| crystal | space group | case | theory | result |
|---|---|---|---|---|
| cubic Cs₂Pb₂Te₃ | I2₁3 | - | HSE | computed direct gap E_g^dir 1.70 eV |
| WRuP | Pnma | - | r²SCAN | elongation of the crystal's equilibrium form 1.07; flatness of the Wulff construction 1.02; area fraction of the dominant facet family in the Wulff shape 37 %; average surface energy γ_avg of the Wulff particle 2.145 J/m2; formation energy at a particle size of 5 nm -0.136 eV atom⁻¹; degree of sphericity of the equilibrium crystal habit 0.95 |
| rhombohedral Ca₂SnBr₆ | R3̄m | - | a hybrid's calculation of manganese's light (HSE06 ΔSCF on r2SCAN+U's structure, scaled to measurement) | photon energy of Mn(II) emission 2.064 eV |
| orthorhombic BeIn₂GeN₄ | Pmn2₁ | - | HSE | computed direct gap E_g^dir 2.14 eV; computed band gap with SOC 2.14 eV |
| Zr4SiAs | Pmc21 | (010) surface | r²SCAN | E_surf 1.52 J/m2 |
| monoclinic Sc₂FeSi₂ | C2/m | - | r²SCAN | max. atomic moment 1.90 μB; magnetic polarization J 0.00 T; Fermi-level spin polarization magnitude 0.00 %; E(lowest non-FM order) − E(FM) -69 meV per magnetic atom |
| monoclinic AgCuCdSiS₄ | Pc | - | DD-r2SCANH with spin-orbit coupling | excess of the smallest direct bandgap over the fundamental bandgap at the DD-r2SCANH level 0.00 eV |
| CuSn8Ge15O48 | P1 | - | r²SCAN | ρ 4.98 g/cc; decomposition energy (negative if stable) 112 meV atom⁻¹; energy of cohesion 4.79 eV atom⁻¹ |
| 1T-PtSe₂ | P3̄m1 | - | r2SCAN+rVV10 | net magnetic moment μ 0.00 μB/atom |
| (1 0 0) orthorhombic AgCdGaTe₃ surface | C222₁ | - | r²SCAN | E_surf 0.32 J/m2 |
| monoclinic PbMg₇Hg₈O₁₆ | C2/m | - | GGA-PBEsol | elastic shear modulus 26 GPa; modulus of elasticity in tension 72 GPa |
| monoclinic La₃Mg₃Ru₂ | C2/m | - | r2SCAN+rVV10 | bulk modulus B_0 47 GPa |